ZrIrBi in F-43m
functional: DFT-HSE06
calculated minimum direct band gap: 0.91 eV

BeFeS<sub>2</sub> in #160
functional: DFT-HSE06
calculated minimum direct band gap: 2.68 eV

MnAl(AsO4)2 in P21212
functional: DFT-HSE06
calculated minimum direct band gap: 3.41 eV
theoretical density: 3.13 g/cm³
formation energy ΔE<sub>cp</sub> relative to the most competing phases: 58 meV/atom

SrNiF<sub>6</sub> in #148
functional: DFT-r2SCAN
calculated minimum direct band gap: 2.44 eV

Ag<sub>4</sub>RuO<sub>5</sub> in #2
functional: DFT-r2SCAN
calculated minimum direct band gap: 0.27 eV

In6ReO12 in R-3
functional: DFT-HSE06
calculated minimum direct band gap: 1.56 eV

CdTe (cadmium telluride) in #204
functional: DFT-HSE06
calculated minimum direct band gap: 1.63 eV
calculated E<sub>g</sub> (with SOC): 1.43 eV
experimental value: CdTe (F-43m): band gap 1.5 eV (bulk), band gap 1.44 eV

BiSi<sub>2</sub>Se<sub>6</sub> in #14
functional: r2SCAN+rVV10
calculated minimum direct band gap: 1.78 eV

Si<sub>2</sub>O<sub>3</sub>NH in #122
functional: DFT-HSE06
calculated minimum direct band gap: 6.03 eV

YbBeF4 in Pnna
functional: DFT-HSE06
calculated minimum direct band gap: 3.11 eV
theoretical density: 5.79 g/cm³
formation energy ΔE<sub>cp</sub> relative to the most competing phases: 13 meV/atom

Rb<sub>4</sub>Pd<sub>2</sub>O(AsO<sub>4</sub>)<sub>2</sub> in #84
functional: DFT-HSE06
calculated minimum direct band gap: 3.05 eV
calculated E<sub>g</sub> (with SOC): 3.02 eV

ScIrS<sub>3</sub> in #12
functional: r2SCAN+rVV10
calculated minimum direct band gap: 1.31 eV

Pd3Sc2S6 in Im-3m
functional: DFT-HSE06
calculated minimum direct band gap: 2.50 eV

Bi<sub>2</sub>IrSe<sub>5</sub> in #2
functional: r2SCAN+rVV10
calculated minimum direct band gap: 0.71 eV

SrTa<sub>3</sub>O<sub>6</sub> in #71
functional: r2SCANh
calculated minimum direct band gap: 0.45 eV
theoretical density: 9.74 g/cm³
formation energy ΔE<sub>cp</sub> relative to the most competing phases: 63 meV/atom

AlP3O6N2 in C2
functional: DFT-HSE06
calculated minimum direct band gap: 6.96 eV